First-principles data

When PtS2 (P-3m1) is measured, the formation enthalpy is -108.8 kJ/mol, or -0.3759 eV/atom.
Task: estimate the HSE06, corrected for spin-orbit coupling result for 1T-PtS2 (remark: it relaxed far from the starting structure).
Answer: formation energy per atom -0.5 eV atom⁻¹

Task: estimate the optB88-vdW result for monoclinic TlGaSe2.
Answer: formation energy per atom -0.6 eV atom⁻¹

In experiments on HfCo2 (Fd-3m), the formation enthalpy is -118 kJ/mol (by direct synthesis calorimetry).
Q: What does r2SCAN+rVV10 give for C15 HfCo2?
A: The formation energy per atom is -0.3 eV atom⁻¹.

In experiments on MnB2 (P6/mmm), the formation enthalpy is -63.3 kJ/mol (298 K, solution calorimetry).
Q: What does DFT-r2SCAN give for AlB2-type MnB2?
A: The formation energy per atom is -0.3 eV atom⁻¹.

Task: estimate the revPBE+D3 result for cubic Laves phase LuAl2.
Answer: formation energy per atom -0.5 eV atom⁻¹

Q: What does vdW-DF-cx give for Ta4AlC3 in P63/mmc?
A: The formation energy per atom is -0.7 eV atom⁻¹.

Task: estimate the revPBE+D3 result for α-B6O.
Answer: formation energy per atom -0.7 eV atom⁻¹

Q: What does revPBE give for Yb2CdS4 in Fd-3m?
A: The formation energy per atom is -1.3 eV atom⁻¹.

In the lab, LaSb (Fm-3m) shows a formation enthalpy of -261.1 kJ/mol (300 K, direct-reaction isoperibol calorimetry).
Q: What does DFT-r2SCAN give for rock-salt LaSb in Fm-3m?
A: The formation energy per atom is -1.5 eV atom⁻¹.

Task: estimate the revPBE+D3 result for triclinic Ag2Mo2O7.
Answer: formation energy per atom -1.3 eV atom⁻¹

Task: estimate the PBE+D3 result for Li3Al2 in R-3m.
Answer: formation energy per atom -0.2 eV atom⁻¹

When CaWO4 (I41/a) is measured, the formation enthalpy is -387 kcal/mol (298 K).
Task: estimate the r2SCAN, corrected for spin-orbit coupling result for scheelite CaWO4.
Answer: formation energy per atom -2.9 eV atom⁻¹